Calculated properties

1T-HfS2 (P-3m1) by optB88-vdW -> elastic tensor component C33 42.53 GPa, elastic tensor component C44 10.83 GPa, Poisson's ratio (Voigt–Reuss–Hill average) 0.228
PdNi3Si4 (Pm, No. 6), uniaxial [010] strain of +2.4% by GFN1-xTB (tight binding) (remark: doubtful: it relaxed to a cell whose proportions differ from the given one's by over 8%) -> E_strain 1.649 meV per atom, σ_uniaxial (tensile > 0) 1.520 GPa
W4TaN5 (P-6m2, No. 187), constrained to the TaNb4N5 lattice by PBEsol -> mean nearest-neighbour distance 2.207 Å, mean W-site bond distance (CN = 6) 2.213 Å
VZr4C5 (R-3m, No. 166), -1.5% isotropic strain within the (0001) plane by PBEsol -> volume per atom 11.7 Å³ per atom
SiO2 (P41212), at 4 GPa by PBE -> calculated E_g 5.92 eV; vs expt.: SiO2 (phase not stated) at ambient pressure: band gap 9.0 eV (indirect)
TaTiC2 (R-3m, No. 166), +3.6% [11-20]/[0001] shear strain by LDA -> density of electronic states g(E) within roughly 0.2 eV on either side of the Fermi level 0.295 states/eV per atom, average Fermi velocity 6.715 10⁵ m/s
HfGeO4 (Pmn2_1, No. 31), -1.6% isotropic strain within the (001) plane by PBEsol -> E_strain 3.369 meV per atom, mean in-plane stress (negative in compression) -1.832 GPa
V3TaC4 (Cmmm, No. 65) by TPSS (remark: doubtful: it includes the strain energy of another functional's geometry) -> E_form -0.56 eV atom⁻¹
ordered TiSi0.75Ge0.25 (Cmmm, No. 65) by r2SCAN (remark: doubtful: it includes the strain energy of another functional's geometry) -> energy relative to the ordered Fmmm structure -8.027 meV per atom
ZrTiS2Se2 (P3m1), -3% biaxial strain in the (0001) plane, other dimensions held by PBE+D3(BJ) -> mean nearest-neighbour distance 2.504 Å, shortest Zr nearest-neighbour distance 2.505 Å, maximum first-shell bond length around zirconium 2.650 Å
ordered MnPS1.5Se1.5 (R3, No. 146), biaxially strained by +1% in the (0001) plane, cell otherwise fixed by rev-vdW-DF2 -> net spin moment 0.00 μB per atom
wurtzite ZnO by PBE -> elastic tensor component C33 202.2 GPa, elastic tensor component C44 36.62 GPa, Poisson's ratio (Voigt–Reuss–Hill average) 0.357, polycrystalline longitudinal elastic wave velocity v_l 5.812 km s⁻¹, speed of sound (shear waves, polycrystal) 2.742 km s⁻¹, Debye temperature from elastic wave velocities 396.9 K; vs expt.: C33 211 GPa, C44 42.5 GPa (at room temperature, on a single crystal), Poisson's ratio 0.36 (polycrystal, 298 K), longitudinal speed of sound 6.4 km/s (300 K), transverse speed of sound 2.945 km/s (300 K), Debye temperature 415 K
ordered In0.25Ga0.75As (P-4m2, No. 115) by PBEsol -> volume per atom 24.0 Å³ per atom
ordered Ge0.5Sn0.5Se2, sheet by PBE -> electron affinity χ 5.56 eV
Ni2CsF5 (Imma, No. 74) by PBE+U -> a-axis lattice constant 6.654 Å, b 7.523 Å, lattice parameter c 10.60 Å
AlPtBa (P-6m2, No. 187) by PBEsol (remark: doubtful) -> average Fermi velocity 3.763 10⁵ m/s
Co2ZnGe (Fm-3m, No. 225), constrained to the FeCo2Ge lattice by SevenNet-0 (machine-learned potential) (remark: without LO-TO splitting) -> maximum zone-center phonon frequency (no LO-TO splitting) 210 1/cm
WS2 (P63/mmc), +2% uniaxial strain along [11-20] by PBE+D3(BJ) -> E_strain 4.933 meV per atom, σ_uniaxial (tensile > 0) 4.432 GPa
D03 GaFe3 by PBEsol -> softest optical mode frequency at q = 0 (negative if unstable) 212.3 1/cm
Ta2Si4C5 (R-3m, No. 166) by optB88-vdW -> density of electronic states g(E) within roughly 0.4 eV on either side of the Fermi level 0.181 states/eV per atom
W2SnHfN4O4 (Cm, No. 8) by PET-OMat-S (machine-learned potential) -> G_VRH 63.51 GPa, E_Hill 171.5 GPa, Poisson's ratio (Voigt–Reuss–Hill average) 0.350, polycrystalline longitudinal elastic wave velocity v_l 5.989 km s⁻¹, speed of sound (shear waves, polycrystal) 2.877 km s⁻¹, Debye temperature from elastic wave velocities 398.1 K
InGa2As3 (P63mc) by HSE06 -> calculated E_g 0.39 eV
Pt4MoZrSi6 (Pm, No. 6), uniaxial [001] strain of -1.5% by PBEsol -> density of electronic states g(E) within roughly 0.4 eV on either side of the Fermi level 0.282 states/eV per atom, E_strain 2.347 meV per atom, σ_uniaxial (tensile > 0) -3.301 GPa
Sn2Si4C3Ge3 (P3m1, No. 156), +3.6% isotropic strain within the (0001) plane by LDA -> density of electronic states g(E) within roughly 0.4 eV on either side of the Fermi level 0.175 states/eV per atom
SnZnO2 (P3m1) by PBEsol (remark: without LO-TO splitting) -> maximum zone-center phonon frequency (no LO-TO splitting) 501 1/cm
InGa4Sb5 (R3m), +2% biaxial strain in the (0001) plane by PET-OMat-S (machine-learned potential) -> E_strain 6.737 meV per atom, mean in-plane stress (negative in compression) 1.691 GPa
Ba3Mn2O8 (R-3m), +1% uniaxial strain along [0001] by PBEsol -> calculated E_g 0.97 eV
LiBiO3 (R-3c) by PBEsol (remark: doubtful: two programs disagree under PBEsol) -> directionally averaged hole effective mass (harmonic mean) 2.626 m_e
ordered In0.2Ga0.4Al0.4P (Cm, No. 8) by GFN1-xTB (tight binding) -> softest optical mode frequency at q = 0 (negative if unstable) 61.75 1/cm
Cd2SSe (P3m1) by GW (G0W0 from PBE) -> calculated smallest direct gap 1.363 eV
CrTaC2 (P-6m2, No. 187), pressurized to 10 GPa by r2SCAN+rVV10 -> density of electronic states g(E) within roughly 0.2 eV on either side of the Fermi level 0.619 states/eV per atom, average Fermi velocity 3.775 10⁵ m/s
Mn2SiTeO7 (Cm, No. 8) by PBEsol -> volume per atom 11.8 Å³ per atom